First-principles data

Calculations on C10H3Br2Cl2IN2 in P1 (at 1 GPa) with r²SCAN+rVV10 yield a mean atomic volume of 15.1 Å3/atom. Experimentally, C10H3Br2Cl2IN2 (P1) at ambient pressure has a volume of 16.71 Å³/atom (110 K, diffraction).
With DFT (PBEsol), we obtain for BaHgZn2 in No. 160 a second-order elastic constant C13 of 25.39 GPa, a second-order elastic constant C33 of 63.55 GPa, a second-order elastic constant C44 of 9.43 GPa, a Poisson's ratio (Hill) of 0.336, a longitudinal wave velocity of the polycrystalline aggregate of 2.891 km s⁻¹ and a transverse acoustic velocity vT in polycrystalline form of 1.436 km s⁻¹.